crystal & symmetry & method & r2SCAN Reuss-averaged bulk modulus at room temperature [GPa] & measured \\
\hline
HfZr3Re6Zn2 & P3m1 & r2SCAN, Reuss's bound at 300 K & 218.6 & - \\
Li$_{26}$AgBi$_{9}$ & P6$_{3}$/mcm, #193 & r2SCAN+rVV10, Reuss's bound at 300 K & 25.1 & - \\
Al4TaNb3O16 & P2 & r2SCAN, Reuss's bound at 300 K & 246.0 & - \\
CoNiB & P4/mbm, #127 & r2SCAN, Reuss's bound at 300 K & 256.5 & - \\
HfN (hafnium mononitride) & R-3m, #166 & r2SCAN, Reuss's bound at 300 K & 266.3 & HfN (Fm-3m): bulk modulus = 260 GPa \\
Th$_{3}$P$_{2}$N$_{2}$ & R-3m, #166 & r2SCAN, Reuss's bound at 300 K & 112.0 & - \\
Sc$_{16}$RuGa$_{6}$Al$_{9}$ & Fm-3m, #225 & r2SCAN, Reuss's bound at 300 K & 80.3 & - \\
Fe$_{4}$Ni$_{3}$PtSi$_{16}$ & P4/mmm, #123 & r2SCAN, Reuss's bound at 300 K & 178.2 & - \\
Be$_{19}$B$_{2}$C$_{9}$ & P6$_{3}$mc, #186 & r2SCAN, Reuss's bound at 300 K & 194.4 & - \\
TaBO4 & I41/amd & r2SCAN, Reuss's bound at 300 K & 284.4 & - \\
ScHg2Sn & P4/mmm & r2SCAN+rVV10, Reuss's bound at 300 K & 68.9 & - \\
MoC (molybdenum monocarbide) & I4$_{1}$md, #109 & r2SCAN, Reuss's bound at 300 K & 355.7 & - \\